{"formula": "CdI2-type RhTe₂", "case": "(0001) plane strained biaxially by +2.4%", "xc": "PET-MAD-S 1.6 (machine-learned potential)", "elastic strain energy [meV/atom]": 4.564, "average in-plane stress (tensile positive) [GPa]": 1.185}
{"formula": "Ga4PAs3", "sg": "I-42m", "case": "-1.5% biaxial strain in the (001) plane", "xc": "TASK", "computed band-gap energy [eV]": 1.7, "experiment": "Ga4PAs3 (alloy, F-43m): band gap 1.72 eV (film, photoluminescence)"}